InTlMg2H6 (space group P4/mmm, tetragonal), +1.2% (100) biaxial strain by PET-OMat-S (machine-learned potential) → volume per atom 13.2 Å³/atom
LaLuAl2O6 (space group P4/mmm), at 5 GPa by DFT-PBEsol → volume per atom 10.0 Å³/atom
NiRhMnSi (space group F-43m, cubic) by DFT-PBEsol → volume per atom 12.1 Å³/atom
AuCsTe (space group Pmma, orthorhombic), -3.6% (001) biaxial strain by PET-OMat-S+D3(BJ) (machine-learned potential) → volume per atom 38.0 Å³/atom; vs lab value: unstrained AuCsTe (Pmma): volume 39.55 Å³/atom (diffraction)
Zn4S3Te (space group Cm, monoclinic) by revPBE → volume per atom 23.0 Å³/atom
AlAuSb4O12 (space group P2/m, monoclinic), -1.6% (010) biaxial strain by DFT-PBE → volume per atom 12.2 Å³/atom
ZnCdS2 (space group P3m1, trigonal) by PW91 → volume per atom 23.3 Å³/atom
Al2AsSb (space group R3m), +1.5% biaxial strain in the (0001) plane by DFT-r2SCAN → volume per atom 26.7 Å³/atom
Si8C3Ge5 (space group Pm, monoclinic), at a pressure of 8 GPa by DFT-PBEsol → volume per atom 15.9 Å³/atom
Pb2Ag2ZrCa (space group P-62m, hexagonal), at a pressure of 2 GPa by DFT-PBE → volume per atom 23.6 Å³/atom
Nb3TaN4 (space group R-3m, rhombohedral), at a pressure of 4.5 GPa by MACE-MPA-0 (machine-learned potential) → volume per atom 10.9 Å³/atom
BiCuS2 (space group P3m1, trigonal) by rev-vdW-DF2 → volume per atom 23.3 Å³/atom; vs lab value: BiCuS2 (Pnma): volume 21.81 Å³/atom (diffraction)
PbGeO3 (space group Pm-3m, cubic) by DFT-PBE → volume per atom 11.8 Å³/atom; vs lab value: PbGeO3 (R-3): volume 17.08 Å³/atom (293 K, diffraction)
ScAlO3 (space group R3c), -1.2% uniaxial strain along [0001] by RPBE → volume per atom 10.1 Å³/atom; vs lab value: unstrained ScAlO3 (Pnma): volume 9.30 Å³/atom (diffraction)
Re2Se3Te (space group P3m1) by PBE+D3(BJ) → volume per atom 20.3 Å³/atom
GaAlAs2 (space group P3m1) by PET-OMat-S (machine-learned potential) → volume per atom 23.7 Å³/atom
Cu2SeCl2 (space group Pmmm, orthorhombic) by rev-vdW-DF2 → volume per atom 23.2 Å³/atom
Sn2S3Te (space group P3m1, trigonal) by PBE+D3(BJ) → volume per atom 24.5 Å³/atom
In4PAs2Sb (space group R3m) by DFT-PBE → volume per atom 30.5 Å³/atom
CoPbSO (space group Cmcm, orthorhombic) by DFT-PBE → volume per atom 17.9 Å³/atom
NiAsSe3 (space group C2/m, monoclinic), -2.4% (001) biaxial strain by rev-vdW-DF2 → volume per atom 20.8 Å³/atom
Ga2BAs3 (space group P3m1, trigonal), +2% (0001) biaxial strain by DFT-PBE → volume per atom 21.3 Å³/atom
SiGe (space group Imm2, orthorhombic), -0.5% (001) biaxial strain by Tersoff (force field) → volume per atom 22.5 Å³/atom
Zr2ScNaO6 (space group I-42m, tetragonal) by MACE-MPA-0 (machine-learned potential) → volume per atom 13.1 Å³/atom
InNaS2 (space group R-3m, rhombohedral) by DFT-PBE → volume per atom 21.7 Å³/atom; vs lab value: volume 20.76 Å³/atom (diffraction)
NiZr6Te2 (space group P-62m, hexagonal), +3.6% (0001) biaxial strain by SevenNet-0 (machine-learned potential) → volume per atom 22.1 Å³/atom
ZnCd2Cl6 (space group C2/m, monoclinic), -0.8% (010) biaxial strain by PBE+D3(BJ) → volume per atom 23.6 Å³/atom
SnZnMgGeO6 (space group R3, rhombohedral), at a pressure of 4 GPa by DFT-PBEsol → volume per atom 10.4 Å³/atom
omeiite (OsAs2) by PET-MAD-S 1.6 (machine-learned potential) → volume per atom 17.2 Å³/atom; vs lab value: volume 16.82 Å³/atom (diffraction)
FeTiLa2O6 (space group R-3, rhombohedral) by SevenNet-l3i5 (machine-learned potential) → volume per atom 12.7 Å³/atom
wurtzite AlSb (space group P63mc) by LAK → volume per atom 30.8 Å³/atom; vs lab value: AlSb (F-43m): volume 28.86 Å³/atom (diffraction)
Ga2In4PAs5 (space group C2, monoclinic) by DFT-PBE → volume per atom 27.3 Å³/atom